D022 ZrAl3 by PET-MAD-S 1.6 (machine-learned potential) → E_f -0.51 eV atom⁻¹; vs lab value: ZrAl3 (D023 tetragonal (tI16), I4/mmm): formation enthalpy = -206.4 kJ/mol (298 K, solution calorimetry in liquid Al)
WVSe4 (P-6m2), uniaxial strain ∥ [1-100]: -1.5% by PBE+D3(BJ) → average transverse strain 0.293 %
Ta5WC6 (Cmmm) by LAK → D(E) averaged from about 0.4 eV below to about 0.4 eV above E_F 0.323 states/eV per atom
VGe2 (I4/mmm), under 3 GPa pressure by PET-OMAD-S (machine-learned potential) → wavenumber of the lowest-lying optical phonon at the Brillouin zone centre (negative if imaginary) 177.8 1/cm